Calculated properties

[PBE+U] orthorhombic K2CoAlF7 (space group Imma): net magnetization = 0.00 μ_B/atom
[DFT (PBE)] WC-type niobium(III) nitride, +1% uniaxial strain along [1-100]: N(E) within ~0.2 eV of E_F = 0.114 states/eV per atom, strain energy per atom = 1.621 meV/atom, σ (uniaxial, tension positive) = 4.801 GPa
[DFT (PBEsol)] orthorhombic PtAgCuAl (space group Pmmm), +0.5% uniaxial strain along [010]: V/N = 14.2 A^3/atom
[rVV10] orthorhombic GeO (germanous oxide) (space group Cmce): E_f = -1.17 eV/atom [expt.: GeO (phase not stated): formation enthalpy -261.9 kJ/mol (298 K)]
[GW (G0W0 from PBEsol)] PbSnO3 (space group Amm2): calculated smallest valence-to-conduction band gap at the same k-point = 2.900 eV [expt.: PbSnO3 (Fd-3m): band gap 2.8 eV (powder, UV-vis diffuse reflectance)]
[DFT (PBEsol)] GeSi2O6 (space group C2), +1.6% biaxial strain in the (100) plane, other dimensions held (remark: doubtful): directional harmonic mean hole mass ⟨1/m_h*⟩⁻¹ = 3.663 m₀
[DFT (PBEsol)] cubic BaMoO3, +3% biaxial strain in the (110) plane: lowest optical phonon frequency at Γ (imaginary shown as negative) = 107.3 1/cm
[DFT-LDA] Bi2Te2Se, sheet: directional harmonic mean hole mass ⟨1/m_h*⟩⁻¹ = 0.295 m₀
[revPBE] wurtzite cadmium(II) selenide: second-order elastic constant C33 = 69.59 GPa, second-order elastic constant C44 = 12.90 GPa, VRH Poisson's ratio = 0.338, longitudinal acoustic velocity (polycrystalline average) = 3.417 km/s, polycrystalline shear wave velocity = 1.690 km/s, Debye temperature (elastic) = 180.8 K [expt.: C33 83.6 GPa (hexagonal), C44 13.15 GPa (single crystal, 300 K), Poisson's ratio 0.37, longitudinal speed of sound 3.86 km/s (300 K), transverse speed of sound 1540 m/s (hexagonal, class 6mm, piezoelectrically stiffened shear mode v4D), Debye temperature 180 K]
[SevenNet-l3i5 (machine-learned potential)] Sr2MnNiO6 (space group P4/mmm): V/N = 11.7 A^3/atom
[DFT-LDA] rhombohedral PbIn (space group R-3m), on the lattice of HgIn: calculated bandgap energy = 0.00 eV [expt.: unstrained PbIn (phase not stated): band gap 0 eV (a metal, no gap)]
[DFT (PBE)] tetragonal ordered Ge0.5Si0.5O2 (space group P-421m), on the lattice of SnSiO4: lowest optical phonon frequency at Γ (imaginary shown as negative) = 82.33 1/cm